Hg4CdSSeTe3 in Cm was studied in PET-MAD-S 1.6+D3(BJ) (machine-learned potential) (remark: without LO-TO splitting), where its highest Γ-point phonon frequency equals 232 cm^-1. Within DFT-HSE06, BaPO3 in Fm-3m (remark: without LO-TO splitting) is found to have a highest Γ-point phonon frequency of 655 cm^-1. TiO2(B) in C2/m (+1% uniaxial strain along [010], other dimensions held) was studied in DFT-PBEsol (remark: without LO-TO splitting), where its highest Γ-point phonon frequency equals 826 cm^-1. As measured, TiO2 (C2/m) has a highest zone-centre phonon of 857 cm⁻¹ (nanostructure, Raman spectroscopy). Cd3HgS2Te2 in P3m1 was studied in SevenNet-l3i5 (machine-learned potential) (remark: without LO-TO splitting), where its highest Γ-point phonon frequency equals 249 cm^-1. HgCa2P2 in I4/mmm was studied in PET-OMat-S (machine-learned potential) (remark: without LO-TO splitting), where its highest Γ-point phonon frequency equals 330 cm^-1. Ca4AsP11 in P1 was studied in PET-OMat-S (machine-learned potential) (remark: without LO-TO splitting), where its highest Γ-point phonon frequency equals 443 cm^-1. Within DFT-PBEsol, AlIn4P2As3 in R3m (remark: without LO-TO splitting) is found to have a highest Γ-point phonon frequency of 357 cm^-1. Within DFT-PBEsol, SnInAg in I4mm (remark: without LO-TO splitting) is found to have a highest Γ-point phonon frequency of 112 cm^-1. Within PET-MAD-S 1.6+D3(BJ) (machine-learned potential), Sn2ZrS3Se3 in P3m1 (under uniaxial strain of +1.5% in the [11-20] direction, other dimensions fixed) (remark: without LO-TO splitting) is found to have a highest Γ-point phonon frequency of 330 cm^-1. In5AuSc in P4/mmm was studied in DFT-PBEsol (remark: without LO-TO splitting), where its highest Γ-point phonon frequency equals 166 cm^-1. Within DFT-PBEsol, SnCa2GeTe4 in P2/m (remark: without LO-TO splitting) is found to have a highest Γ-point phonon frequency of 194 cm^-1. Within MACE-MPA-0 (machine-learned potential), Al5Ru in Pmmm (remark: without LO-TO splitting) is found to have a highest Γ-point phonon frequency of 394 cm^-1.